First-principles data

At the PBEsol level, Au2PdIn [P3m1, no. 156] shows a volume of 17.6 Å³ per atom.
At the bond-order (force field) level, Cd3Se2Te [Cmc21, no. 36] (-3.6% [100] uniaxial strain) shows a volume of 29.1 Å³ per atom.
At the PBE+D3(BJ) level, InGa2Al2Sb5 [Imm2, no. 44] (biaxially strained by +2% in the (100) plane) shows a volume of 31.4 Å³ per atom.
Measurements on PbS (Fm-3m) find a volume of 25.86 Å³/atom (120 K, diffraction). At the vdW-DF-cx level, galena (lead sulfide) shows a volume of 26.5 Å³ per atom.
According to PBEsol, CuAl7 [C2/m] has a volume of 15.4 Å³ per atom.
At the PBE+D3(BJ) level, ZrMoS4 [P-6m2, no. 187] (-1.5% [11-20] uniaxial strain) shows a volume of 19.2 Å³ per atom.
According to rev-vdW-DF2, WCrO6 [P21/m, no. 11] has a volume of 12.2 Å³ per atom.
At the vdW-DF-cx level, MgHgSe2 [R-3m] shows a volume of 22.4 Å³ per atom.